Within AM05, CsRbCdNiF6 (space group F-43m) (magnetic moments reversed on every other (001) plane) (remark: doubtful: it includes the strain energy of another functional's geometry) is found to have an E − E(FM start) of -18.19 meV per Ni atom. Within PET-MAD-S 1.6 (machine-learned potential), CSi4 (space group Imm2) ((001) biaxial strain, ε = +3%) is found to have a strain energy of 16.94 meV atom⁻¹ and an average in-plane stress (σxx + σyy)/2 (tensile > 0) of 5.662 GPa. Within SG4, Mg2Be4Se3Te3 (space group P3m1) is found to have an effective mass of electrons of 0.36 m_e. Within r2SCAN+D3(BJ)-ATM, XeF4 (space group I4/m) (at 4 GPa) is found to have a mh* (harmonic average over directions) of 2.176 m_e. W3Co2Al3 (space group P-62m) was studied in r²SCAN, where its lattice constant a equals 6.958 angstrom, its c-axis lattice parameter equals 2.719 angstrom, its ρ equals 10.93 g/cm^3, its average distance from each atom to its closest neighbor equals 2.594 angstrom, its d_min(Co–first shell) equals 2.552 angstrom and its maximum distance from Co to its first-shell neighbors equals 2.719 angstrom. MgZrCoRh (space group P-42m) (on the lattice of MgZrRuRh) was studied in r²SCAN, where its elastic modulus C33 equals 198.8 GPa, its elastic modulus C44 equals 61.65 GPa, its Poisson's ratio (Voigt–Reuss–Hill average) equals 0.287, its speed of sound (longitudinal, polycrystalline) equals 5.284 km/s, its isotropic aggregate VS equals 2.889 km/s and its θD from the mean sound velocity equals 380.0 K. FeMg6Ge2 (space group P-62m) was studied in GGA-PBEsol (remark: without LO-TO splitting), where its highest phonon wavenumber at q = 0 (without LO–TO splitting) equals 287 cm⁻¹. ferberite (FeWO4) ((001) biaxial strain, ε = +0.75%) was studied in HSE, where its net magnetization equals 0.7 μB/atom. SrCd5P4 (space group P-3m1) was studied in TPSS (remark: doubtful: it includes the strain energy of another functional's geometry), where its heat of formation equals -0.3 eV/atom. Ba5AuZn4 (space group P4/mmm) (-0.75% [100] uniaxial strain) was studied in r²SCAN, where its atomic volume equals 33 Å3/atom. Within LAK, SbGaO3 (space group Pnma) is found to have a photon energy at which the absorption coefficient reaches 10 μm⁻¹ of 3.324 eV, a power reflection coefficient at 589 nm of 18.88 %, an index of refraction at 589 nm of 2.537, an imaginary refractive index (589 nm) of 0.000, an index of refraction at 193 nm of 2.473 and an imaginary refractive index (193 nm) of 1.523. Within GGA-PBEsol, Pb4ZnS4Se (space group R3m) is found to have an effective mass of electrons of 0.77 m_e. Fe2PtAu3Ir2 (space group Pmmm) ((010) biaxial strain, ε = +0.8%) was studied in MACE-MPA-0 (machine-learned potential), where its strain energy equals 1.195 meV atom⁻¹ and its average in-plane stress (σxx + σyy)/2 (tensile > 0) equals 1.510 GPa. Within SevenNet-l3i5 (machine-learned potential), Ru4Ir5 (space group I4/mmm) is found to have a lowest zone-center optical phonon frequency (negative if imaginary) of 85.98 cm⁻¹. monoclinic WO3 (space group P2_1/c) (+1.5% biaxial strain in (010), no Poisson relaxation) was studied in HSE, where its calculated direct band gap equals 2.486 eV. In experiments on unstrained WO3 (P21/c), the smallest direct gap is 3.5 eV (direct optical gap, photoelectrochemical). Within r²SCAN, CaMg5As4 (space group P-3m1) ((0001) biaxial strain, ε = -1%) is found to have an effective mass of electrons of 0.38 m_e. Within PBEsol+D3(BJ), In2GaSb3 (space group C2/m) (remark: doubtful: it includes the strain energy of another functional's geometry) is found to have a heat of formation of 0.0 eV/atom. La2O3 (space group Pnma) was studied in HSE, where its ρ equals 6.863 g/cm^3, its average distance from each atom to its closest neighbor equals 2.402 angstrom, its lattice constant a equals 6.287 angstrom, its b-axis length equals 3.588 angstrom, its c-axis lattice parameter equals 13.98 angstrom and its mean first-shell distance ⟨R⟩ for the La site equals 2.569 angstrom. Experiment gives La2O3 (P-3m1) a density of 6.51 g/cm³ (theoretical full density). Within GGA-PBEsol, Fe2Co3Cu3 (space group P-4m2) (-1% [110] uniaxial strain) is found to have a mean lateral strain ε_lat of 0.297 %. Within SOGGA, Mn2RuIn (space group F-43m) is found to have a density of states within about 0.2 eV of the Fermi energy of 0.780 states/eV per atom, an average vF of 2.074 10⁵ m/s, an electron spin polarization in an energy window around EF of 81.92 % and a maximum site-projected spin moment of 3.300 Bohr magnetons. Within r²SCAN, RhCo3Al4 (space group P4/mmm) (+2.25% [001] uniaxial strain) is found to have a lattice constant a of 2.849 angstrom, a c-axis lattice parameter of 11.69 angstrom, a ρ of 6.780 g/cm^3, an average distance from each atom to its closest neighbor of 2.476 angstrom, a d_min(Rh–first shell) of 2.560 angstrom and a maximum distance from Rh to its first-shell neighbors of 2.992 angstrom. Within AM05, Ag2FeCuSb2O8 (space group P-4) is found to have a net magnetization of 0.4 μB/atom. Within SevenNet-l3i5 (machine-learned potential), Cd4N3 (space group I4/mmm) is found to have a G_VRH of 18.50 GPa, a modulus of elasticity (Hill average) of 51.30 GPa, an elastic modulus C11 of 110.3 GPa, an elastic modulus C12 of 98.54 GPa, an elastic modulus C13 of 45.45 GPa and an elastic modulus C33 of 97.50 GPa. Within HSE, γ′-Ni3Al (space group Pm-3m) (+2% biaxial strain in the (001) plane) is found to have a calculated bandgap energy of 0.0 eV. When unstrained Ni3Al (Cu3Au type, Pm-3m) is measured, the band gap is 0 eV (a metal, no gap). Hg3SSe2 (space group P3m1) (+1% uniaxial strain along [0001]) was studied in CAM-B3LYP, where its calculated bandgap energy equals 2.2 eV. Within rVV10, CH6N3O4Re (space group P-1) (at 4 GPa) is found to have an atomic volume of 9 Å3/atom. When CH6N3O4Re (P-1) at ambient pressure is measured, the volume is 10.30 Å³/atom (100 K, diffraction). Within r²SCAN, Ti4RuAu (space group P4/mmm) (+3.6% [001] uniaxial strain, lateral dimensions fixed) is found to have a power reflection coefficient at 589 nm of 59.66 %, an index of refraction at 589 nm of 3.713, an imaginary refractive index (589 nm) of 3.821, an index of refraction at 193 nm of 1.138 and an imaginary refractive index (193 nm) of 2.377. Within DFT-LDA, Hf2CS MAX phase (space group P6_3/mmc) is found to have a density of states within about 0.2 eV of the Fermi energy of 0.178 states/eV per atom. Within PET-OMat-S (machine-learned potential), Cr2TaMoC4 (space group Pmm2) (Pmm2 order with 67% unlike pairs) is found to have an energy relative to the Pmm2 ordering with 44% unlike pairs of -18.88 meV atom⁻¹. Within PBEsol+DMFT, MoNi7 (space group Fm-3m) ((001) biaxial strain, ε = -1.5%) is found to have a max. long-lived d moment (PM state) of 0.420 Bohr magnetons, a maximum short-time (τ = 0) d-shell moment of 1.794 Bohr magnetons and a quasiparticle mass renormalisation of 1.804. PdGe3P4 (space group I-42m) was studied in SG4, where its density of states within about 0.2 eV of the Fermi energy equals 0.052 states/eV per atom. Within SevenNet-0 (machine-learned potential), MgRuPtIn (space group P4/mmm) (remark: doubtful: it relaxed to a cell whose proportions differ from the given one's by over 8%; without LO-TO splitting) is found to have a highest phonon wavenumber at q = 0 (without LO–TO splitting) of 274 cm⁻¹.